Calculated properties

Ag₂GeO₃ (space group Cmc2₁) was studied in PBE+D3(BJ) (remark: doubtful), where its mean density of states in a window of roughly ±0.4 eV centred on EF equals 0.070 states/eV per atom.

InAl2AsBi2 (space group Cm) was studied in PET-OMAD-S (machine-learned potential), where its modulus of rigidity (Hill average) equals 20.35 GPa, its Young's modulus (Voigt–Reuss–Hill average) equals 53.06 GPa, its polycrystalline Poisson's ratio ν (Hill average) equals 0.304, its longitudinal wave velocity of the polycrystalline aggregate equals 3.456 km/s, its polycrystalline transverse sound velocity equals 1.835 km/s and its Debye temperature from elastic constants equals 195.8 K.

Within PET-OMAD-S (machine-learned potential), InAl₃P₄ (space group P4̄3m) (+0.5% [001] uniaxial strain) is found to have an average volume per atom of 21.6 Å³/atom.

Within RPBE, V₂H (space group I4₁/amd) ((100) plane strained biaxially by +2%) is found to have a mean density of states in a window of roughly ±0.4 eV centred on EF of 0.743 states/eV per atom.

Pt4Ni2Ge2Si (space group Amm2) (-2% biaxial strain in the (001) plane) was studied in PET-OMat-S (machine-learned potential), where its average volume per atom equals 14.2 Å³/atom.

Al₂BiLaO₆ (space group R32) was studied in DFT (PBEsol), where its calculated minimum direct energy gap equals 2.808 eV.

When unstrained TiBaO3 (orthorhombic, Amm2) is measured, the refractive index is 2.395 (at 589 nm, least principal value). When unstrained TiBaO3 (tetragonal perovskite, P4mm) is measured, the electronic permittivity is 5.3 (single crystal, ellipsometry). orthorhombic perovskite TiBaO₃ ((001) plane strained biaxially by -2.4%) was studied in DFT (PBEsol), where its lowest zone-centre optic mode frequency (negative when imaginary) equals 170.1 1/cm, its ⟨ε∞⟩ equals 6.062 and its zero-frequency electronic refractive index (directional average) equals 2.462.

Experiment gives MoSSe (P3m1) a band gap of 1.96 eV (film, 1 layer, 13 K, scanning tunnelling spectroscopy). MoSSe (space group P6̄m2) was studied in SCAN, where its calculated band gap equals 0.72 eV.